Q: What does DFT (PBEsol) give for zirconium carbide in P6$_{3}$mc, #186?
A: The computed smallest direct gap is 0.665 eV.

Q: What does PBE+D4 give for Al$_{4}$Ga$_{4}$As$_{7}$Sb in Pm, #6?
A: The computed smallest direct gap is 0.423 eV.

Task: estimate the HSE06@PBE result for ZrGeSiO$_{6}$ in P2, #3 (at 10 GPa).
Answer: computed smallest direct gap 6.599 eV

Q: What does rSCAN give for Ga$_{2}$Sc$_{2}$YN$_{5}$ in R3m, #160 (in the unit cell of YSc$_{2}$In$_{2}$N$_{5}$)?
A: The computed smallest direct gap is 1.990 eV.

Q: What does DFT (PBEsol) give for InScO$_{3}$ in C2/m, #12 (in the unit cell of GaInO$_{3}$)?
A: The computed smallest direct gap is 3.434 eV.

Q: What does HSE06@PBE give for Al$_{2}$InBN$_{4}$ in Amm2, #38?
A: The computed smallest direct gap is 1.271 eV.

Task: estimate the HSE06@PBE result for AlGa$_{2}$Sb$_{3}$ in P3m1, #156.
Answer: computed smallest direct gap 1.064 eV

Q: What does HSE06@PBE give for Mg$_{5}$HgTe$_{6}$ in Cm, #8?
A: The computed smallest direct gap is 2.373 eV.

Task: estimate the DFT (PBEsol) result for NaLiNb2O6 in R3 (-2.4% biaxial strain in the (0001) plane).
Answer: computed smallest direct gap 3.248 eV

Q: What does r²SCAN0 give for Al$_{2}$In$_{4}$P$_{5}$Sb in Cm, #8?
A: The computed smallest direct gap is 1.753 eV.

Task: estimate the hybrid DFT (HSE06) result for STO in P4mm, #99.
Answer: computed smallest direct gap 3.676 eV
Experimentally, SrTiO3 (cubic perovskite) has a smallest direct gap of 3.75 eV (298 K, Gamma-Gamma).

Task: estimate the HSE06@PBE result for SnSiGe$_{2}$O$_{8}$ in Imm2, #44.
Answer: computed smallest direct gap 3.623 eV

Task: estimate the HSE06@PBE result for Ga3PAsSb in Imm2 (+2.4% uniaxial strain along [001]).
Answer: computed smallest direct gap 0.892 eV

Task: estimate the GW (G₀W₀@PBE) result for zirconium disulfide in P4$_{2}$/nmc, #137.
Answer: computed smallest direct gap 1.618 eV

Q: What does DFT (PBEsol) give for AlIn$_{2}$N$_{3}$ in P$\bar{3}$m1, #164 (at 8 GPa)?
A: The computed smallest direct gap is 1.233 eV.

Task: estimate the HSE06@PBE result for CdZn2O3 in Imm2 (-1.5% biaxial strain in the (001) plane).
Answer: computed smallest direct gap 1.724 eV

Q: What does rev-vdW-DF2 give for GeSi$_{13}$ in R3m, #160 (+3.6% (0001) biaxial strain)?
A: The computed smallest direct gap is 0.541 eV.

Task: estimate the DFT (PBEsol) result for greenockite (cadmium sulphide).
Answer: computed smallest direct gap 1.086 eV
As measured, it has a band gap of 2.42 eV (hexagonal).

Q: What does DFT (PBE) give for Li2AgF3 in C2/m?
A: The computed smallest direct gap is 2.198 eV.

Task: estimate the GFN1-xTB (tight binding) result for a 2D sheet of ordered MoSe$_{0.5}$S$_{1.5}$.
Answer: computed smallest direct gap 1.399 eV

Task: estimate the HSE06@PBE result for Sn$_{2}$ZnCdO$_{6}$ in R3, #146 (+3% (10$\bar{1}$0) biaxial strain).
Answer: computed smallest direct gap 2.756 eV

Task: estimate the GFN1-xTB (tight binding) result for MoSSe in P$\bar{6}$m2, #187 (-0.5% strain applied along the [0001] axis) (remark: doubtful: it relaxed to a cell whose proportions differ from the given one's by over 8%).
Answer: computed smallest direct gap 0.573 eV

Q: What does DFT (PBE) give for Al$_{4}$YN$_{5}$ in R$\bar{3}$m, #166?
A: The computed smallest direct gap is 1.294 eV.

Q: What does PBE0 give for CuCs$_{2}$SbF$_{6}$ in P4/mmm, #123?
A: The computed smallest direct gap is 2.310 eV.

Task: estimate the DFT-LDA result for monoclinic sodium hydroxide.
Answer: computed smallest direct gap 2.598 eV

Q: What does PBE+D3(BJ) give for Ga$_{3}$InSeS$_{3}$ in P3m1, #156 (+0.8% (0001) biaxial strain)?
A: The computed smallest direct gap is 0.953 eV.

Q: What does DFT (r2SCAN) give for Li6SnWS8 in P-42m (remark: doubtful: the smearing may have much effect on the result)?
A: The computed smallest direct gap is 0.371 eV.

Q: What does HSE06@PBE give for a 2D sheet of ordered Sb$_{2}$S$_{1.5}$Se$_{1.5}$?
A: The computed smallest direct gap is 1.827 eV.

Q: What does LDA (VWN) give for MoWS$_{2}$Se$_{2}$ in P$\bar{6}$m2, #187?
A: The computed smallest direct gap is 1.163 eV.
In the lab, MoWS2Se2 (alloy, P63/mmc) shows an optical gap of 1.74 eV (nanostructure, UV-Vis absorbance).

Task: estimate the LAK result for tungsten(VI) oxide in Im$\bar{3}$, #204.
Answer: computed smallest direct gap 0.963 eV
When WO3 (P21/c) is measured, the smallest direct gap is 3.5 eV (direct optical gap, photoelectrochemical).

Task: estimate the HSE06@PBE result for WHfO$_{5}$ in Pmn2$_{1}$, #31.
Answer: computed smallest direct gap 2.594 eV

Task: estimate the DFT (PBEsol) result for NbTaLi$_{2}$O$_{6}$ in R$\bar{3}$, #148 (-2.4% strain applied along the [0001] axis).
Answer: computed smallest direct gap 2.937 eV